Simulation summary

Task: estimate the PBEsol result for orthorhombic ZrSrO₃ (Pnma, no. 62) (remark: without LO-TO splitting).
Answer: highest phonon wavenumber at q = 0 (without LO–TO splitting) 777 cm-1

Task: estimate the SevenNet-l3i5 (machine-learned potential) result for hexagonal close-packed Li (+1.2% biaxial strain in the (11-20) plane).
Answer: min. optical phonon freq. at Γ (imag. as negative) 80.61 cm-1

Q: What does PBEsol give for ZrBaS₃ (P3m1, no. 156)?
A: The calculated E_g (direct) is 1.469 eV.
Measurements on ZrBaS3 (distorted perovskite, Pnma) find a band gap of 1.83 eV (powder, diffuse reflectance and transmittance).

Q: What does PBE give for LaBa₂SbO₆ (R-3, no. 148) (+1% biaxial strain in the (0001) plane) (remark: without LO-TO splitting)?
A: The highest phonon wavenumber at q = 0 (without LO–TO splitting) is 659 cm-1.

Task: estimate the SCAN result for HfTi3O8 (C222) (remark: doubtful).
Answer: hole effective mass (harmonic mean over directions) 2.449 m0

Task: estimate the WC result for SnTh₂ (I4/mcm, no. 140) (on the lattice of Th2Ge).
Answer: density of states within about 0.2 eV of the Fermi energy 0.885 states/eV per atom

Task: estimate the r²SCAN+D3(BJ) result for Sb₂Te₃ (R-3m, no. 166).
Answer: volume per atom 32.7 Å³/atom
Measurements on it find a volume of 31.24 Å³/atom (diffraction).

Q: What does LDA give for AlGaO₃ (R-3, no. 148) (R-3 order with 62% unlike pairs) (remark: doubtful: it includes the strain energy of another functional's geometry)?
A: The formation energy is -2.93 eV per atom.

Task: estimate the WC result for trigonal Mg₃Sb₂.
Answer: volume per atom 25.7 Å³/atom
When it is measured, the volume is 26.18 Å³/atom (diffraction).

Q: What does revPBE give for NaAu₂ (Fd-3m, no. 227)?
A: The volume per atom is 21.7 Å³/atom.
Experimentally, it has a volume of 20.16 Å³/atom (diffraction).

Q: What does HSE06@PBE give for Zn2SiO4 (I-42d) (-1.5% biaxial strain in the (001) plane)?
A: The calculated E_g (direct) is 4.793 eV.
In the lab, unstrained Zn2SiO4 (willemite, R-3) shows a band gap of 5.4 eV.

Q: What does PBEsol give for FePd (R-3m) (-3% biaxial strain in the (0001) plane, other dimensions held)?
A: The mean distance to the closest neighbouring atom is 2.599 Å, the min. Pd–1NN distance is 2.599 Å and the distance from Pd to its farthest first-shell neighbor is 2.620 Å.

Q: What does GW (G₀W₀@PBEsol) give for TiMg₂GeO₆ (R3, no. 146)?
A: The calculated E_g is 5.45 eV.

Q: What does SevenNet-l3i5 (machine-learned potential) give for Al₃NiRu (I4mm, no. 107)?
A: The volume per atom is 13.4 Å³/atom.

Q: What does PBE+U give for In2Ni2Ga2O9 (Pbam)?
A: The lattice constant a is 7.516 Å, the b lattice parameter is 8.381 Å and the c-axis length is 6.612 Å.

Task: estimate the PBEsol result for wurtzite CuCl (+1.5% biaxial strain in the (0001) plane).
Answer: ΔE vs. the undeformed cell 1.657 meV per atom and average in-plane stress (σ_xx + σ_yy)/2 (tensile > 0) 1.069 GPa

Q: What does PBEsol give for InYN₂ (P4/mmm, no. 123) (+2% uniaxial strain along [110]) (remark: doubtful)?
A: The density of states within about 0.2 eV of the Fermi energy is 0.040 states/eV per atom.

Q: What does PBE give for CuH (P63mc) (+1% biaxial strain in the (10-10) plane) (remark: without LO-TO splitting)?
A: The highest phonon wavenumber at q = 0 (without LO–TO splitting) is 1152 cm-1.

Task: estimate the PBEsol result for ordered PbHf₀.₅Ti₀.₅O₃ (P4/mmm, no. 123).
Answer: conduction-band effective mass 0.26 m0

Q: What does rev-vdW-DF2 give for NbMoTe₄ (P-6m2, no. 187)?
A: The volume per atom is 25.9 Å³/atom.

Q: What does MACE-MPA-0 (machine-learned potential) give for Ni₃Pd₂Co (C2, no. 5)?
A: The volume per atom is 12.6 Å³/atom.

Q: What does PBEsol give for Al₂BiLaO₆ (R32, no. 155) (at 7.5 GPa)?
A: The calculated E_g (direct) is 2.948 eV.

Q: What does PBE give for Ti3VSi4 (Pmmm)?
A: The distance from V to its farthest first-shell neighbor is 2.828 Å.

Task: estimate the r²SCAN result for dyscrasite (Ag₃Sb) (Pmm2, no. 25) (-1% biaxial strain in the (100) plane).
Answer: lattice constant a 3.235 Å, b lattice parameter 4.664 Å, c-axis length 5.188 Å, ρ_calc 9.447 g/cm^3, mean distance to the closest neighbouring atom 2.911 Å and min. Ag–1NN distance 2.885 Å
As measured, Ag3Sb (Pmm2) has a = 2.979, b = 4.813, c = 5.215 Å (diffraction, on the paper's own axes). As measured, unstrained Ag3Sb (dyscrasite, Pmm2) has a density of 9.74 g/cm³.